SevenNet-0 (machine-learned potential) gives MnRh2Sb (I4/mmm) (remark: doubtful: it relaxed to a cell whose proportions differ from the given one's by over 8%) a volume of 15.7 Å³ per atom.

When CTa2 (P-3m1) at ambient pressure is measured, the volume is 13.77 Å³/atom (293 K, diffraction). DFT (PBEsol) predicts that α-CTa2 (P-3m1) (at 2.5 GPa) has a volume of 13.5 Å³ per atom.

HSE06 hybrid DFT predicts that GaSnBi (I4mm) has a volume of 25.6 Å³ per atom.

r2SCAN meta-GGA gives Bi2Sn3Sb6 (R3m) a volume of 31.0 Å³ per atom.

r2SCAN meta-GGA gives MnCo4Fe4 (I4/mmm) (remark: doubtful: it relaxed to a cell whose proportions differ from the given one's by over 8%) a volume of 11.7 Å³ per atom.

DFT (PBEsol) predicts that Ba2InP2 (Cmc2_1) (+1.5% equibiaxial strain in (001)) has a volume of 31.1 Å³ per atom.

MACE-MPA-0 (machine-learned potential) gives Hf2TaV3C4 (P-3m1) a volume of 12.7 Å³ per atom.

HSE06 hybrid DFT gives Gd2Rh3Al (R-3m) (at 7.5 GPa) a volume of 17.1 Å³ per atom.

MACE-MPA-0+D3(BJ) (machine-learned potential) predicts that ScAl2Ga2N5 (I-4m2) has a volume of 11.6 Å³ per atom.

DFT (PBEsol) predicts that HfRh5 (Cmmm) (+1% equibiaxial strain in (001)) has a volume of 14.5 Å³ per atom.

rev-vdW-DF2 gives BiSbS3 (C2/m) a volume of 24.9 Å³ per atom.

In the lab, Fe4As5O13 (P-1) shows a volume of 13.43 Å³/atom (diffraction). MACE-MPA-0 (machine-learned potential) predicts that Fe4As5O13 (P-1) (remark: not the ground state) has a volume of 14.9 Å³ per atom.

Experiment gives CO2 (Pa-3) a volume of 14.82 Å³/atom (150 K, diffraction). rVV10 predicts that CO2 (Cmce) has a volume of 14.0 Å³ per atom.

LAK predicts that Ga2AlB2N5 (R3m) has a volume of 9.2 Å³ per atom.

BEEF-vdW gives MgLaCu (C2/m) (at 2 GPa) a volume of 24.1 Å³ per atom.

r²SCAN+D3(BJ) gives C12Cl8N4S2 (C2/m) (at p = 3 GPa) a volume of 14.5 Å³ per atom.

r²SCAN+D3(BJ) gives C7H6As2 (P2_1) a volume of 12.0 Å³ per atom.

optPBE-vdW predicts that Ta5MoSi4 (P4/m) has a volume of 15.8 Å³ per atom.

HSE06 hybrid DFT gives Cd2Zn3S2Te3 (R3m) (+1% equibiaxial strain in (0001)) a volume of 27.9 Å³ per atom.

DFT (PBEsol) predicts that TaTiAl10 (R-3) (-1.5% biaxial strain in the (11-20) plane) has a volume of 15.7 Å³ per atom.

In the lab, unstrained La2Si2O7 (P-1) shows a volume of 13.17 Å³/atom (diffraction). DFT (PBEsol) predicts that H-type lanthanum pyrosilicate (+1.5% [010] uniaxial strain) has a volume of 13.1 Å³ per atom.

PET-OMAD-S (machine-learned potential) gives CaGe2S3 (I4/mmm) a volume of 20.3 Å³ per atom.

DFT-LDA gives ZnIn2SnN4 (Pm) a volume of 14.2 Å³ per atom.

HSE06 hybrid DFT gives Bi2S2Te (Immm) a volume of 32.4 Å³ per atom.

r2SCAN meta-GGA predicts that Ga3SbAs4 (P3m1) has a volume of 25.4 Å³ per atom.

TM predicts that Ga2AlPSe3 (Cm) has a volume of 23.0 Å³ per atom.

r²SCAN+D3(BJ) predicts that SOI2 (P2_1/c) (at p = 1 GPa) has a volume of 28.3 Å³ per atom.

HSE06 hybrid DFT gives Zn2Si2PSb2As (C2) a volume of 23.7 Å³ per atom.

SevenNet-l3i5 (machine-learned potential) predicts that AuInSn4 (I-4m2) has a volume of 26.7 Å³ per atom.

rVV10 gives C18H12P4 (P-1) a volume of 12.4 Å³ per atom.

SevenNet-0 (machine-learned potential) gives Sc2Re2BC2 (P1) a volume of 13.2 Å³ per atom.

rev-vdW-DF2 gives Mg2Ge2Se3Te3 (Cm) (+2% biaxial strain in the (001) plane) a volume of 26.9 Å³ per atom.